Computed values

Q: What does HSE give for Ta₄Nb₃Ti (P4/mmm)?
A: The density of states within about 0.2 eV of the Fermi energy is 1.310 states/eV per atom.

Q: What does HSE give for Al₄NP₂Sb (P4̄m2)?
A: The computed energy gap is 0.80 eV.

Task: estimate the r²SCAN result for BaWS₄ (I4₁/a).
Answer: electron effective mass 1.08 mₑ

Task: estimate the DFT-LDA result for ScCo2Sn (Fm-3m).
Answer: density of states within about 0.2 eV of the Fermi energy 0.534 states/eV per atom, mean Fermi velocity ⟨vF⟩ 3.326 10⁵ m/s, spin polarisation in the vicinity of the Fermi level 35.72 % and max. atomic spin moment ms 0.549 μB
In the lab, ScCo2Sn (Fm-3m) shows an ordered moment of 0.55 μB (for Co, magnetization at 5 K).

Q: What does MS2 give for Sr₂ScAgO₄ (P4/mmm) (remark: doubtful: it includes the strain energy of another functional's geometry)?
A: The E_f is -2.50 eV per atom.

Task: estimate the r²SCAN result for HfNb₅Au₂ (P4̄m2).
Answer: density 11.87 g/cc, mean nearest-neighbor separation 2.685 Å, lattice parameter a 5.231 Å, length of lattice vector c 5.304 Å, average distance d_avg from Nb to the 14 nearest atoms 3.054 Å and average distance d_avg from Hf to the 14 nearest atoms 3.059 Å

Q: What does GGA-PBEsol give for KBSiS4 (I-4)?
A: The elastic stiffness coefficient c33 is 50.52 GPa, the elastic stiffness coefficient c44 is 3.70 GPa and the ν (Hill average) is 0.385.

Q: What does AM05 give for NaLi₂As (Fm3̄m) (in the unit cell of NaLi₂Sb)?
A: The computed Eg (direct) is 0.662 eV.

Q: What does HSE give for Mg3HgSe4 (P-43m) (+0.8% biaxial strain in the (111) plane)?
A: The computed Eg (direct) is 2.219 eV.

Q: What does DFT-LDA give for Al4PSb3 (P3m1)?
A: The mean atomic volume is 26.1 Å³ per atom.

Task: estimate the GGA-PBEsol result for Hf₃C₂N (I4/mmm) (remark: doubtful: two programs disagree under PBEsol).
Answer: bulk modulus B 262 GPa

Task: estimate the WC result for Ca₃SnF₂ (Cmcm) (remark: without LO-TO splitting).
Answer: highest Γ-point phonon frequency 402 cm^-1